Calculated properties

chalcopyrite SnZnAs2 (space group #122), -0.5% biaxial strain in the (001) plane / HSE / computed energy gap 0.68 eV [lab value: unstrained SnZnAs2 (I-42d): band gap 0.7 eV (polycrystal, thermal gap from Arrhenius slope of high-temperature conductivity)]
Sc2O2Se (space group #164), -1% uniaxial strain along [0001] / LC-ωPBE / computed energy gap 7.16 eV
stannite SnHgCu2S4 / r2SCANh+SOC / computed energy gap 0.53 eV [lab value: band gap 0.83 eV (powder, UV/Vis/NIR diffuse reflectance)]
titanium molybdenum selenide (TiMo2Se6) (space group #156), -0.5% biaxial strain in the (0001) plane / HSE06+D3(BJ) / computed energy gap 0.00 eV
Sn3Sb2Se6 (space group #162) / HSEsol+SOC / computed energy gap 0.00 eV
Mg-Y-Pd compound MgYPd4 (space group #216) / GGA-PBEsol / computed energy gap 0.00 eV
rock-salt NbC (space group Fm-3m), +1.8% shear strain between [110] and [001] / HSE / computed energy gap 0.00 eV [lab value: unstrained NbC (NaCl type, Fm-3m): band gap 0 eV (a metal, no gap)]
SrCaNBr (space group P63mc) / evGW0@r2SCAN / computed energy gap 3.56 eV
Au2KCs3AsP (space group #6), -1% biaxial strain in the (001) plane / DD-r2SCANH / computed energy gap 1.74 eV
Hf-Ta-Nb-Cu compound HfTaNbCu (space group #216), on the lattice of HfTaNbIr / DFT-LDA / computed energy gap 0.00 eV
SnHgAg2STe3 (space group #8) / DFT-LDA / computed energy gap 0.00 eV
1T-TiSe2, +1.5% shear strain between [1-100] and [0001] / HSE06+D3(BJ) / computed energy gap 0.00 eV [lab value: unstrained TiSe2 (P-3m1): band gap 0.07 eV]